## Ga4PAs3 [Pm]
hybrid DFT (HSE06) results
calculated E_gap: 1.6 eV
experimental value: Ga4PAs3 (alloy, F-43m): band gap = 1.72 eV (film, photoluminescence)

## CsRb3S2 [P-4m2]
hybrid DFT (HSE06) results
calculated E_gap: 2.8 eV

## tetragonal Cu₃Pt [#139]
hybrid DFT (HSE06) results
calculated E_gap: 0.0 eV
experimental value: Cu3Pt (disordered fcc (A1), Fm-3m): band gap = 0 eV (metallic, no gap)

## SrAg5 [F-43m], at 1 GPa
DFT (r2SCAN) results
calculated E_gap: 0.0 eV

## tetragonal Na₂PoI₆ [#87]
hybrid DFT (HSE06) results
calculated E_gap: 2.5 eV

## BeZnSn2Sb3P [P1]
optB86b-vdW results
remark: doubtful: the gap is so narrow that the bands may be crossed or inverted
calculated E_gap: 0.1 eV

## rhombohedral ordered In₀.₂₅Al₀.₇₅N [#160]
hybrid DFT (HSE06) results
calculated E_gap: 2.5 eV

## rhombohedral ordered GaSe₀.₅S₀.₅ [#160], +1% uniaxial strain parallel to [11̄00]
DD-RSH-CAM+SOC results
calculated E_gap: 2.2 eV